Simulation summary

At the DFT (LDA) level, layered hexagonal (held flat) AlN with B on 4.17% of the cation sites (clamped to the wurtzite phase's (0001) plane at -1% biaxial strain, one quasi-random Al46B2N48 cell) (remark: not checked against measurements) shows an a-axis lattice constant of 3.036 Å and a lattice parameter c of 4.494 Å.
According to r2SCAN+rVV10, zinc blende AlN with Sc on 4.17% of the cation sites (stress-free, one quasi-random Al46Sc2N48 cell) has an a-axis lattice constant of 4.386 Å.
At the DFT (LDA) level, Ti-doped polar orthorhombic ZrO2 (Pca2₁) with Ti on 12.5% of cation sites ((001) film at +2% biaxial strain, one quasi-random Zr28Ti4O64 cell) (remark: not checked against measurements) shows an a-axis lattice constant of 5.289 Å, a b of 5.071 Å and a lattice parameter c of 4.952 Å.
According to DFT (PBEsol), polar orthorhombic ZrO2 (space group 29) with cation-site La at 6.25% and compensating O vacancies on 1.56% of the O sublattice ((111) film at -2% biaxial strain, one quasi-random Zr30La2O63 cell) (remark: not checked against measurements) has an a-axis lattice constant of 5.238 Å, a b of 5.054 Å and a lattice parameter c of 5.108 Å.
At the DFT (PBEsol) level, D022-TiGa3 [I4/mmm] shows a cell parameter a of 3.747 Å and a c of 8.676 Å. As measured, it has a = 3.795, c = 8.748 Å (diffraction).
At the DFT (r2SCAN) level, Ca3Hg2 [P4/mbm] shows a cell parameter a of 8.488 Å and a c of 4.185 Å. As measured, it has a = 8.476, c = 4.197 Å (U3Si2 type).
According to r2SCAN+rVV10, La-doped wurtzite GaN with La on 33.3% of cation sites ((0001) film at 0% biaxial strain, one quasi-random Ga32La16N48 cell) (remark: not checked against measurements) has an a-axis lattice constant of 3.431 Å and a lattice parameter c of 5.520 Å.
At the r2SCAN+rVV10 level, wurtzite GaN with Li on 2.08% of the cation sites and Hf on 4.17% of the cation sites (stress-free, one quasi-random Ga45Hf2LiN48 cell) (remark: not checked against measurements) shows an a-axis lattice constant of 3.195 Å and a lattice parameter c of 5.182 Å.